Calculated properties

Boltzmann equation in PET-MAD, on a structure that the potential relaxed and DFT didn't gives Tl2Ga4Te9 (P4/m, no. 83) (temperature: 300) a share of the lattice thermal conductivity that is tunnelling between modes at 300 K by the Boltzmann equation in a learned potential of 28.52 %, a share of the heat-carrying phonons' scattering that is by four-phonon collisions at 300 K by the Boltzmann equation in a learned potential of 18.6 %, a free path beyond which half of the heat is carried at 300 K by the Boltzmann equation in a learned potential of 2.6 nm, a lattice thermal conductivity along a at 300 K by the Boltzmann equation in a learned potential of 0.26 W/(m K), a lattice thermal conductivity along b at 300 K by the Boltzmann equation in a learned potential of 0.26 W/(m K) and a lattice thermal conductivity along c at 300 K by the Boltzmann equation in a learned potential of 0.58 W/(m K).

Boltzmann equation in PET-MAD, on a structure that the potential relaxed and DFT didn't predicts that Ca2Pt3O8 (R-3m, no. 166) (temperature: 300) has a share of the lattice thermal conductivity that is tunnelling between modes at 300 K by the Boltzmann equation in a learned potential of 1.00 %, a share of the heat-carrying phonons' scattering that is by four-phonon collisions at 300 K by the Boltzmann equation in a learned potential of 3.0 %, a free path beyond which half of the heat is carried at 300 K by the Boltzmann equation in a learned potential of 101.6 nm, a lattice thermal conductivity along a at 300 K by the Boltzmann equation in a learned potential of 26.73 W/(m K), a lattice thermal conductivity along b at 300 K by the Boltzmann equation in a learned potential of 26.73 W/(m K) and a lattice thermal conductivity along c at 300 K by the Boltzmann equation in a learned potential of 14.25 W/(m K).

Boltzmann equation in PET-OMat, on a structure that the potential relaxed and DFT didn't predicts that CuZn2MoO4 (P-3m1) (temperature: 300) has a share of the lattice thermal conductivity that is tunnelling between modes at 300 K by the Boltzmann equation in a learned potential of 0.45 %, a share of the heat-carrying phonons' scattering that is by four-phonon collisions at 300 K by the Boltzmann equation in a learned potential of 9.3 %, a free path beyond which half of the heat is carried at 300 K by the Boltzmann equation in a learned potential of 88.9 nm, a lattice thermal conductivity along a at 300 K by the Boltzmann equation in a learned potential of 32.19 W/(m K), a lattice thermal conductivity along b at 300 K by the Boltzmann equation in a learned potential of 32.19 W/(m K) and a lattice thermal conductivity along c at 300 K by the Boltzmann equation in a learned potential of 17.44 W/(m K).

Boltzmann equation in PET-MAD, on a structure that the potential relaxed and DFT didn't predicts that K2LiBi (P63/mmc) (temperature: 300) has a share of the lattice thermal conductivity that is tunnelling between modes at 300 K by the Boltzmann equation in a learned potential of 4.03 %, a share of the heat-carrying phonons' scattering that is by four-phonon collisions at 300 K by the Boltzmann equation in a learned potential of 14.2 %, a free path beyond which half of the heat is carried at 300 K by the Boltzmann equation in a learned potential of 19.4 nm, a lattice thermal conductivity along a at 300 K by the Boltzmann equation in a learned potential of 1.46 W/(m K), a lattice thermal conductivity along b at 300 K by the Boltzmann equation in a learned potential of 1.46 W/(m K) and a lattice thermal conductivity along c at 300 K by the Boltzmann equation in a learned potential of 1.23 W/(m K).

Boltzmann equation in PET-MAD, on a structure that the potential relaxed and DFT didn't predicts that Cs2RbInBiAs (Ima2, no. 46) (temperature: 300) has a share of the lattice thermal conductivity that is tunnelling between modes at 300 K by the Boltzmann equation in a learned potential of 20.61 %, a share of the heat-carrying phonons' scattering that is by four-phonon collisions at 300 K by the Boltzmann equation in a learned potential of 13.3 % and a free path beyond which half of the heat is carried at 300 K by the Boltzmann equation in a learned potential of 11.8 nm.

Boltzmann equation in PET-MAD, on a structure that the potential relaxed and DFT didn't predicts that GaAlO3 (C2/m, no. 12) (temperature: 300) has a share of the lattice thermal conductivity that is tunnelling between modes at 300 K by the Boltzmann equation in a learned potential of 1.27 %, a share of the heat-carrying phonons' scattering that is by four-phonon collisions at 300 K by the Boltzmann equation in a learned potential of 3.1 %, a free path beyond which half of the heat is carried at 300 K by the Boltzmann equation in a learned potential of 61.5 nm, a lattice thermal conductivity along a at 300 K by the Boltzmann equation in a learned potential of 18.41 W/(m K), a lattice thermal conductivity along b at 300 K by the Boltzmann equation in a learned potential of 33.83 W/(m K) and a lattice thermal conductivity along c at 300 K by the Boltzmann equation in a learned potential of 22.21 W/(m K).

Boltzmann equation in PET-MAD, on a structure that the potential relaxed and DFT didn't gives yttrium borate (YBO3) (R-3c, no. 167) (temperature: 300) a share of the lattice thermal conductivity that is tunnelling between modes at 300 K by the Boltzmann equation in a learned potential of 5.49 %, a share of the heat-carrying phonons' scattering that is by four-phonon collisions at 300 K by the Boltzmann equation in a learned potential of 7.2 %, a free path beyond which half of the heat is carried at 300 K by the Boltzmann equation in a learned potential of 15.3 nm, a lattice thermal conductivity along a at 300 K by the Boltzmann equation in a learned potential of 6.66 W/(m K), a lattice thermal conductivity along b at 300 K by the Boltzmann equation in a learned potential of 6.66 W/(m K) and a lattice thermal conductivity along c at 300 K by the Boltzmann equation in a learned potential of 7.31 W/(m K).

Boltzmann equation in PET-MAD, on a structure that the potential relaxed and DFT didn't predicts that SrBiScHfO6 (R3, no. 146) (temperature: 300) has a share of the lattice thermal conductivity that is tunnelling between modes at 300 K by the Boltzmann equation in a learned potential of 28.80 %, a share of the heat-carrying phonons' scattering that is by four-phonon collisions at 300 K by the Boltzmann equation in a learned potential of 14.3 %, a free path beyond which half of the heat is carried at 300 K by the Boltzmann equation in a learned potential of 19.2 nm, a lattice thermal conductivity along a at 300 K by the Boltzmann equation in a learned potential of 2.00 W/(m K), a lattice thermal conductivity along b at 300 K by the Boltzmann equation in a learned potential of 2.00 W/(m K) and a lattice thermal conductivity along c at 300 K by the Boltzmann equation in a learned potential of 1.66 W/(m K).

Boltzmann equation in PET-MAD, on a structure that the potential relaxed and DFT didn't gives ZnIn2GeN4 (I-42m, no. 121) (temperature: 300, grain: 20) a share of the lattice thermal conductivity that is tunnelling between modes at 300 K by the Boltzmann equation in a learned potential of 0.00 %, a share of the heat-carrying phonons' scattering that is by four-phonon collisions at 300 K by the Boltzmann equation in a learned potential of 4.0 %, a free path beyond which half of the heat is carried at 300 K by the Boltzmann equation in a learned potential of 225.7 nm, a lattice thermal conductivity along a at 300 K by the Boltzmann equation in a learned potential of 42.48 W/(m K), a lattice thermal conductivity along b at 300 K by the Boltzmann equation in a learned potential of 42.48 W/(m K) and a lattice thermal conductivity along c at 300 K by the Boltzmann equation in a learned potential of 43.76 W/(m K).

Boltzmann equation in PET-MAD, on a structure that the potential relaxed and DFT didn't predicts that zinc tin phosphide (ZnSnP2) (I-42d, no. 122) (temperature: 300) has a share of the lattice thermal conductivity that is tunnelling between modes at 300 K by the Boltzmann equation in a learned potential of 0.56 %, a share of the heat-carrying phonons' scattering that is by four-phonon collisions at 300 K by the Boltzmann equation in a learned potential of 14.0 %, a free path beyond which half of the heat is carried at 300 K by the Boltzmann equation in a learned potential of 350.8 nm, a lattice thermal conductivity along a at 300 K by the Boltzmann equation in a learned potential of 35.38 W/(m K), a lattice thermal conductivity along b at 300 K by the Boltzmann equation in a learned potential of 35.38 W/(m K) and a lattice thermal conductivity along c at 300 K by the Boltzmann equation in a learned potential of 34.93 W/(m K). In experiments on it, the thermal conductivity is 4.2 W/(m K) (polycrystal, 300 K, flash thermal diffusivity).

Boltzmann equation in PET-OMat, on a structure that the potential relaxed and DFT didn't gives Mg3ZnVO5 (R3m, no. 160) (temperature: 300) a share of the lattice thermal conductivity that is tunnelling between modes at 300 K by the Boltzmann equation in a learned potential of 8.51 %, a share of the heat-carrying phonons' scattering that is by four-phonon collisions at 300 K by the Boltzmann equation in a learned potential of 11.1 %, a free path beyond which half of the heat is carried at 300 K by the Boltzmann equation in a learned potential of 7.3 nm, a lattice thermal conductivity along a at 300 K by the Boltzmann equation in a learned potential of 8.78 W/(m K), a lattice thermal conductivity along b at 300 K by the Boltzmann equation in a learned potential of 8.78 W/(m K) and a lattice thermal conductivity along c at 300 K by the Boltzmann equation in a learned potential of 3.82 W/(m K).

Boltzmann equation in PET-MAD, on a structure that the potential relaxed and DFT didn't predicts that Cu2Al4Si3As8Te (P1) (temperature: 300) has a share of the lattice thermal conductivity that is tunnelling between modes at 300 K by the Boltzmann equation in a learned potential of 0.99 %, a share of the heat-carrying phonons' scattering that is by four-phonon collisions at 300 K by the Boltzmann equation in a learned potential of 9.1 %, a free path beyond which half of the heat is carried at 300 K by the Boltzmann equation in a learned potential of 275.1 nm, a lattice thermal conductivity along a at 300 K by the Boltzmann equation in a learned potential of 12.32 W/(m K), a lattice thermal conductivity along b at 300 K by the Boltzmann equation in a learned potential of 15.17 W/(m K) and a lattice thermal conductivity along c at 300 K by the Boltzmann equation in a learned potential of 14.13 W/(m K).

Boltzmann equation in PET-MAD, on a structure that the potential relaxed and DFT didn't predicts that CdAu2O4 (I41/a) (temperature: 300, grain: 50) has a share of the lattice thermal conductivity that is tunnelling between modes at 300 K by the Boltzmann equation in a learned potential of 3.99 %, a share of the heat-carrying phonons' scattering that is by four-phonon collisions at 300 K by the Boltzmann equation in a learned potential of 12.3 %, a free path beyond which half of the heat is carried at 300 K by the Boltzmann equation in a learned potential of 28.6 nm, a lattice thermal conductivity along a at 300 K by the Boltzmann equation in a learned potential of 6.85 W/(m K), a lattice thermal conductivity along b at 300 K by the Boltzmann equation in a learned potential of 6.85 W/(m K) and a lattice thermal conductivity along c at 300 K by the Boltzmann equation in a learned potential of 5.96 W/(m K).

Boltzmann equation in PET-OMat, on a structure that the potential relaxed and DFT didn't predicts that SnVBO4 (Pnma, no. 62) (temperature: 300) has a share of the lattice thermal conductivity that is tunnelling between modes at 300 K by the Boltzmann equation in a learned potential of 6.92 %, a share of the heat-carrying phonons' scattering that is by four-phonon collisions at 300 K by the Boltzmann equation in a learned potential of 5.5 %, a free path beyond which half of the heat is carried at 300 K by the Boltzmann equation in a learned potential of 52.8 nm, a lattice thermal conductivity along a at 300 K by the Boltzmann equation in a learned potential of 3.90 W/(m K), a lattice thermal conductivity along b at 300 K by the Boltzmann equation in a learned potential of 5.89 W/(m K) and a lattice thermal conductivity along c at 300 K by the Boltzmann equation in a learned potential of 4.68 W/(m K).

Boltzmann equation in PET-MAD, on a structure that the potential relaxed and DFT didn't predicts that ZnBe2Te3 (P3m1) (temperature: 300) has a share of the lattice thermal conductivity that is tunnelling between modes at 300 K by the Boltzmann equation in a learned potential of 0.30 %, a share of the heat-carrying phonons' scattering that is by four-phonon collisions at 300 K by the Boltzmann equation in a learned potential of 10.4 %, a free path beyond which half of the heat is carried at 300 K by the Boltzmann equation in a learned potential of 202.5 nm, a lattice thermal conductivity along a at 300 K by the Boltzmann equation in a learned potential of 26.91 W/(m K), a lattice thermal conductivity along b at 300 K by the Boltzmann equation in a learned potential of 26.91 W/(m K) and a lattice thermal conductivity along c at 300 K by the Boltzmann equation in a learned potential of 19.72 W/(m K).

Boltzmann equation in PET-MAD, on a structure that the potential relaxed and DFT didn't predicts that magnesium nitride (Mg3N2) (Ia-3, no. 206) (temperature: 300) has a share of the lattice thermal conductivity that is tunnelling between modes at 300 K by the Boltzmann equation in a learned potential of 7.94 %, a share of the heat-carrying phonons' scattering that is by four-phonon collisions at 300 K by the Boltzmann equation in a learned potential of 2.0 %, a free path beyond which half of the heat is carried at 300 K by the Boltzmann equation in a learned potential of 61.1 nm, a lattice thermal conductivity along a at 300 K by the Boltzmann equation in a learned potential of 14.12 W/(m K), a lattice thermal conductivity along b at 300 K by the Boltzmann equation in a learned potential of 14.12 W/(m K) and a lattice thermal conductivity along c at 300 K by the Boltzmann equation in a learned potential of 14.12 W/(m K).

Boltzmann equation in PET-MAD, on a structure that the potential relaxed and DFT didn't gives MgZnF4 (P2/c, no. 13) (temperature: 300) a share of the lattice thermal conductivity that is tunnelling between modes at 300 K by the Boltzmann equation in a learned potential of 8.00 %, a share of the heat-carrying phonons' scattering that is by four-phonon collisions at 300 K by the Boltzmann equation in a learned potential of 6.0 %, a free path beyond which half of the heat is carried at 300 K by the Boltzmann equation in a learned potential of 21.3 nm, a lattice thermal conductivity along a at 300 K by the Boltzmann equation in a learned potential of 6.20 W/(m K), a lattice thermal conductivity along b at 300 K by the Boltzmann equation in a learned potential of 6.17 W/(m K) and a lattice thermal conductivity along c at 300 K by the Boltzmann equation in a learned potential of 7.08 W/(m K).

Boltzmann equation in PET-OMat, on a structure that the potential relaxed and DFT didn't predicts that lithium oxide (Li2O) (Fm-3m, no. 225) (temperature: 300, grain: 20) has a share of the lattice thermal conductivity that is tunnelling between modes at 300 K by the Boltzmann equation in a learned potential of 3.77 %, a share of the heat-carrying phonons' scattering that is by four-phonon collisions at 300 K by the Boltzmann equation in a learned potential of 12.2 %, a free path beyond which half of the heat is carried at 300 K by the Boltzmann equation in a learned potential of 10.2 nm, a lattice thermal conductivity along a at 300 K by the Boltzmann equation in a learned potential of 19.89 W/(m K), a lattice thermal conductivity along b at 300 K by the Boltzmann equation in a learned potential of 19.89 W/(m K) and a lattice thermal conductivity along c at 300 K by the Boltzmann equation in a learned potential of 19.89 W/(m K).

Boltzmann equation in PET-MAD, on a structure that the potential relaxed and DFT didn't gives Cs2AgNbTe4 (P-1) (temperature: 300) a share of the lattice thermal conductivity that is tunnelling between modes at 300 K by the Boltzmann equation in a learned potential of 31.09 %, a share of the heat-carrying phonons' scattering that is by four-phonon collisions at 300 K by the Boltzmann equation in a learned potential of 13.1 %, a free path beyond which half of the heat is carried at 300 K by the Boltzmann equation in a learned potential of 7.9 nm, a lattice thermal conductivity along a at 300 K by the Boltzmann equation in a learned potential of 0.25 W/(m K), a lattice thermal conductivity along b at 300 K by the Boltzmann equation in a learned potential of 0.24 W/(m K) and a lattice thermal conductivity along c at 300 K by the Boltzmann equation in a learned potential of 0.22 W/(m K).

Boltzmann equation in PET-MAD, on a structure that the potential relaxed and DFT didn't predicts that MgAl2WN4 (P63/mmc) (temperature: 300) has a share of the lattice thermal conductivity that is tunnelling between modes at 300 K by the Boltzmann equation in a learned potential of 0.29 %, a share of the heat-carrying phonons' scattering that is by four-phonon collisions at 300 K by the Boltzmann equation in a learned potential of 2.3 %, a free path beyond which half of the heat is carried at 300 K by the Boltzmann equation in a learned potential of 90.0 nm, a lattice thermal conductivity along a at 300 K by the Boltzmann equation in a learned potential of 71.16 W/(m K), a lattice thermal conductivity along b at 300 K by the Boltzmann equation in a learned potential of 71.16 W/(m K) and a lattice thermal conductivity along c at 300 K by the Boltzmann equation in a learned potential of 24.57 W/(m K).

Boltzmann equation in PET-MAD, on a structure that the potential relaxed and DFT didn't predicts that CsInSe2 (Pbca, no. 61) (temperature: 300) has a share of the lattice thermal conductivity that is tunnelling between modes at 300 K by the Boltzmann equation in a learned potential of 49.72 %, a share of the heat-carrying phonons' scattering that is by four-phonon collisions at 300 K by the Boltzmann equation in a learned potential of 20.7 %, a free path beyond which half of the heat is carried at 300 K by the Boltzmann equation in a learned potential of 4.7 nm, a lattice thermal conductivity along a at 300 K by the Boltzmann equation in a learned potential of 0.36 W/(m K), a lattice thermal conductivity along b at 300 K by the Boltzmann equation in a learned potential of 0.26 W/(m K) and a lattice thermal conductivity along c at 300 K by the Boltzmann equation in a learned potential of 0.50 W/(m K).

Boltzmann equation in PET-MAD, on a structure that the potential relaxed and DFT didn't gives BaHfSe3 (Pnma) (temperature: 300) a share of the lattice thermal conductivity that is tunnelling between modes at 300 K by the Boltzmann equation in a learned potential of 7.88 %, a share of the heat-carrying phonons' scattering that is by four-phonon collisions at 300 K by the Boltzmann equation in a learned potential of 5.5 %, a free path beyond which half of the heat is carried at 300 K by the Boltzmann equation in a learned potential of 20.0 nm, a lattice thermal conductivity along a at 300 K by the Boltzmann equation in a learned potential of 1.33 W/(m K), a lattice thermal conductivity along b at 300 K by the Boltzmann equation in a learned potential of 2.80 W/(m K) and a lattice thermal conductivity along c at 300 K by the Boltzmann equation in a learned potential of 1.19 W/(m K).

Boltzmann equation in PET-MAD, on a structure that the potential relaxed and DFT didn't gives Y3Sc2Ga3O12 (Ia-3d) (temperature: 300) a share of the lattice thermal conductivity that is tunnelling between modes at 300 K by the Boltzmann equation in a learned potential of 14.46 %, a share of the heat-carrying phonons' scattering that is by four-phonon collisions at 300 K by the Boltzmann equation in a learned potential of 2.8 %, a free path beyond which half of the heat is carried at 300 K by the Boltzmann equation in a learned potential of 78.1 nm, a lattice thermal conductivity along a at 300 K by the Boltzmann equation in a learned potential of 6.70 W/(m K), a lattice thermal conductivity along b at 300 K by the Boltzmann equation in a learned potential of 6.70 W/(m K) and a lattice thermal conductivity along c at 300 K by the Boltzmann equation in a learned potential of 6.70 W/(m K). As measured, it has a thermal conductivity of 8.3 W/(m K) (garnet, single crystal, 300 K, undoped).

Boltzmann equation in PET-MAD, on a structure that the potential relaxed and DFT didn't predicts that Mg2VN3 (Imm2, no. 44) (temperature: 300) has a share of the lattice thermal conductivity that is tunnelling between modes at 300 K by the Boltzmann equation in a learned potential of 0.33 %, a share of the heat-carrying phonons' scattering that is by four-phonon collisions at 300 K by the Boltzmann equation in a learned potential of 3.6 %, a free path beyond which half of the heat is carried at 300 K by the Boltzmann equation in a learned potential of 89.8 nm, a lattice thermal conductivity along a at 300 K by the Boltzmann equation in a learned potential of 71.14 W/(m K), a lattice thermal conductivity along b at 300 K by the Boltzmann equation in a learned potential of 49.98 W/(m K) and a lattice thermal conductivity along c at 300 K by the Boltzmann equation in a learned potential of 51.78 W/(m K).

Boltzmann equation in PET-MAD, on a structure that the potential relaxed and DFT didn't gives Mg4GeW2O12 (R-3, no. 148) (temperature: 300) a share of the lattice thermal conductivity that is tunnelling between modes at 300 K by the Boltzmann equation in a learned potential of 7.68 %, a share of the heat-carrying phonons' scattering that is by four-phonon collisions at 300 K by the Boltzmann equation in a learned potential of 2.9 %, a free path beyond which half of the heat is carried at 300 K by the Boltzmann equation in a learned potential of 37.7 nm, a lattice thermal conductivity along a at 300 K by the Boltzmann equation in a learned potential of 7.68 W/(m K), a lattice thermal conductivity along b at 300 K by the Boltzmann equation in a learned potential of 7.68 W/(m K) and a lattice thermal conductivity along c at 300 K by the Boltzmann equation in a learned potential of 6.09 W/(m K).

Boltzmann equation in PET-MAD, on a structure that the potential relaxed and DFT didn't predicts that InHf2SbO8 (Immm, no. 71) (temperature: 300) has a share of the lattice thermal conductivity that is tunnelling between modes at 300 K by the Boltzmann equation in a learned potential of 1.49 %, a share of the heat-carrying phonons' scattering that is by four-phonon collisions at 300 K by the Boltzmann equation in a learned potential of 5.2 %, a free path beyond which half of the heat is carried at 300 K by the Boltzmann equation in a learned potential of 59.4 nm, a lattice thermal conductivity along a at 300 K by the Boltzmann equation in a learned potential of 17.84 W/(m K), a lattice thermal conductivity along b at 300 K by the Boltzmann equation in a learned potential of 17.91 W/(m K) and a lattice thermal conductivity along c at 300 K by the Boltzmann equation in a learned potential of 28.39 W/(m K).

Boltzmann equation in PET-MAD, on a structure that the potential relaxed and DFT didn't gives LiZrNiIn (F-43m) (temperature: 300) a share of the lattice thermal conductivity that is tunnelling between modes at 300 K by the Boltzmann equation in a learned potential of 2.79 %, a share of the heat-carrying phonons' scattering that is by four-phonon collisions at 300 K by the Boltzmann equation in a learned potential of 21.5 %, a free path beyond which half of the heat is carried at 300 K by the Boltzmann equation in a learned potential of 13.6 nm, a lattice thermal conductivity along a at 300 K by the Boltzmann equation in a learned potential of 7.17 W/(m K), a lattice thermal conductivity along b at 300 K by the Boltzmann equation in a learned potential of 7.17 W/(m K) and a lattice thermal conductivity along c at 300 K by the Boltzmann equation in a learned potential of 7.17 W/(m K).

Boltzmann equation in PET-MAD, on a structure that the potential relaxed and DFT didn't predicts that yttrium oxysulphide (Y2O2S) (P63/mmc, no. 194) (temperature: 300) has a share of the lattice thermal conductivity that is tunnelling between modes at 300 K by the Boltzmann equation in a learned potential of 1.28 %, a share of the heat-carrying phonons' scattering that is by four-phonon collisions at 300 K by the Boltzmann equation in a learned potential of 3.0 %, a free path beyond which half of the heat is carried at 300 K by the Boltzmann equation in a learned potential of 31.5 nm, a lattice thermal conductivity along a at 300 K by the Boltzmann equation in a learned potential of 14.62 W/(m K), a lattice thermal conductivity along b at 300 K by the Boltzmann equation in a learned potential of 14.62 W/(m K) and a lattice thermal conductivity along c at 300 K by the Boltzmann equation in a learned potential of 9.29 W/(m K).

Boltzmann equation in PET-MAD, on a structure that the potential relaxed and DFT didn't gives lead aluminate (PbAl2O4) (Ama2, no. 40) (temperature: 300) a share of the lattice thermal conductivity that is tunnelling between modes at 300 K by the Boltzmann equation in a learned potential of 14.51 %, a share of the heat-carrying phonons' scattering that is by four-phonon collisions at 300 K by the Boltzmann equation in a learned potential of 13.1 %, a free path beyond which half of the heat is carried at 300 K by the Boltzmann equation in a learned potential of 3.2 nm, a lattice thermal conductivity along a at 300 K by the Boltzmann equation in a learned potential of 2.09 W/(m K), a lattice thermal conductivity along b at 300 K by the Boltzmann equation in a learned potential of 3.26 W/(m K) and a lattice thermal conductivity along c at 300 K by the Boltzmann equation in a learned potential of 2.19 W/(m K).

Boltzmann equation in PET-MAD, on a structure that the potential relaxed and DFT didn't predicts that Zn5Ni2O9 (I41/acd, no. 142) (temperature: 300) has a share of the lattice thermal conductivity that is tunnelling between modes at 300 K by the Boltzmann equation in a learned potential of 18.99 %, a share of the heat-carrying phonons' scattering that is by four-phonon collisions at 300 K by the Boltzmann equation in a learned potential of 4.4 %, a free path beyond which half of the heat is carried at 300 K by the Boltzmann equation in a learned potential of 50.1 nm, a lattice thermal conductivity along a at 300 K by the Boltzmann equation in a learned potential of 3.97 W/(m K), a lattice thermal conductivity along b at 300 K by the Boltzmann equation in a learned potential of 3.97 W/(m K) and a lattice thermal conductivity along c at 300 K by the Boltzmann equation in a learned potential of 4.46 W/(m K).

Boltzmann equation in PET-MAD, on a structure that the potential relaxed and DFT didn't predicts that MgAl2Te4 (Pmm2, no. 25) (temperature: 300) has a share of the lattice thermal conductivity that is tunnelling between modes at 300 K by the Boltzmann equation in a learned potential of 1.00 %, a share of the heat-carrying phonons' scattering that is by four-phonon collisions at 300 K by the Boltzmann equation in a learned potential of 11.0 %, a free path beyond which half of the heat is carried at 300 K by the Boltzmann equation in a learned potential of 48.6 nm, a lattice thermal conductivity along a at 300 K by the Boltzmann equation in a learned potential of 10.54 W/(m K), a lattice thermal conductivity along b at 300 K by the Boltzmann equation in a learned potential of 7.44 W/(m K) and a lattice thermal conductivity along c at 300 K by the Boltzmann equation in a learned potential of 3.35 W/(m K).

Boltzmann equation in PET-MAD, on a structure that the potential relaxed and DFT didn't gives calcium metavanadate (CaV2O6) (P4/nbm, no. 125) (temperature: 300) a share of the lattice thermal conductivity that is tunnelling between modes at 300 K by the Boltzmann equation in a learned potential of 28.15 %, a share of the heat-carrying phonons' scattering that is by four-phonon collisions at 300 K by the Boltzmann equation in a learned potential of 16.0 %, a free path beyond which half of the heat is carried at 300 K by the Boltzmann equation in a learned potential of 6.8 nm, a lattice thermal conductivity along a at 300 K by the Boltzmann equation in a learned potential of 1.63 W/(m K), a lattice thermal conductivity along b at 300 K by the Boltzmann equation in a learned potential of 1.63 W/(m K) and a lattice thermal conductivity along c at 300 K by the Boltzmann equation in a learned potential of 2.17 W/(m K).